Sn2SSe3 in P-3m1 (-2% uniaxial deformation along [1-100]) was studied in LDA, where its calculated band gap equals 0.3 eV.
SmMn2AlAs in I4mm was studied in SevenNet-0 (machine-learned potential), where its shear modulus (Hill average) equals 25.13 GPa, its Young's modulus (Hill average) equals 68.11 GPa, its elastic constant C11 equals 92.87 GPa, its elastic constant C12 equals 83.51 GPa, its elastic constant C13 equals 57.51 GPa and its elastic constant C33 equals 123.0 GPa.
SnGe in Fmmm ([010]–[100] shear strain: +2.25%) was studied in PET-OMAD-S (machine-learned potential), where its energy relative to the unstrained cell equals 0.895 meV/atom and its shear stress equals 0.560 GPa.
Within PET-OMat-S (machine-learned potential), Mg2Zn4S5Se in P3m1 is found to have an energy of formation of -1.0 eV per atom.
Within PBEsol, Ba4Ti3O10 in Cmce (+1.2% uniaxial deformation along [010]) is found to have a mean electron mass of 0.64 electron masses.
SiGe3 in P3m1 was studied in PBE+D3(BJ), where its volume equals 22 Å³ per atom.
NaLiS2 in P63/mmc (+0.75% biaxial strain in the (0001) plane) was studied in HSE06, where its calculated band gap equals 2.1 eV.
Within PET-OMAD-S (machine-learned potential), Al4N2AsSb in P-42m is found to have a volume of 17 Å³ per atom.
Within MACE-MPA-0 (machine-learned potential), PbSi6C7 in R3m is found to have a lowest optical phonon at the zone centre (negative if imaginary) of 68.35 cm⁻¹.
Within SevenNet-0 (machine-learned potential), NaSc2AgO4 in C2/m is found to have a shear modulus (Hill average) of 37.47 GPa and a Young's modulus (Hill average) of 99.85 GPa.
Within PW91, BiPd in P63/mmc is found to have a volume of 24 Å³ per atom. As measured, it has a volume of 22.04 Å³/atom (diffraction).
Within HSE03, columbite-type tin dioxide (-0.75% uniaxial deformation along [100]) is found to have a calculated band gap of 2.8 eV. As measured, SnO2 (Pbcn) has a band gap of 3.74 eV (film, optical transmission).